Calculations on tetragonal Rh2CuAl4 in No. 123 with r²SCAN yield an average volume per atom of 14.6 Å3/atom. Calculations on trigonal K4SeSO6 in No. 156 (-3% biaxial strain in the (0001) plane, other dimensions held) with r²SCAN yield a strain energy of 9.427 meV per atom and a mean in-plane stress (negative in compression) of -2.953 GPa. Calculations on B2 TiRu in No. 221 (+2.25% shear strain between [001] and [110]) with r²SCAN yield a wavenumber of the lowest-lying optical phonon at the Brillouin zone centre (negative if imaginary) of 222.1 cm^-1. With GGA-PBEsol, we obtain for orthorhombic ZrTa2C in No. 65 (-1% biaxial strain in the (001) plane) a wavenumber of the lowest-lying optical phonon at the Brillouin zone centre (negative if imaginary) of 110.2 cm^-1. With vdW-DF2, we obtain for orthorhombic Ta2O5 in No. 65 (at 1.5 GPa) an average volume per atom of 14.4 Å3/atom. In experiments on Ta2O5 (Pmmm) at ambient pressure, the volume is 12.73 Å³/atom (diffraction). Calculations on tetragonal BeNaAgSiSe4 in No. 82 (-1.6% uniaxial strain along [110]) with MACE-MPA-0+D3(BJ) (machine-learned potential) yield an average volume per atom of 21.8 Å3/atom. Calculations on orthorhombic Cd4MgSe4Te in No. 44 with r²SCAN (remark: doubtful) yield a hole effective mass mh* harmonically averaged over directions of 0.330 m₀. Calculations on BaRh3B2 in P6/mmm with GGA-PBEsol (remark: without LO-TO splitting) yield a maximum zone-center phonon frequency (no LO-TO splitting) of 551 cm^-1.